DFT results

SevenNet-0 (machine-learned potential) run on Ga7P5Sb2 in R3m finished: formation enthalpy = -0.30 eV atom⁻¹
HSE06+D3 run on MgIn2Se4 (magnesium indium selenide) in R-3m, #166 finished: a-axis length = 4.067 Å, lattice parameter c = 40.19 Å, ρ_calc = 4.931 g/cm3, average nearest-neighbor distance ⟨dNN⟩ = 2.564 Å, shortest interatomic distance involving In = 2.493 Å; vs measured: a = 4.03, c = 39.7 Å